How well do first-principles methods describe C8H7CoNO5 (P-1)?

Volume: calculated: r2SCAN+rVV10 9.16 Å³/atom | experiment: 9.56 Å³/atom (293 K, diffraction)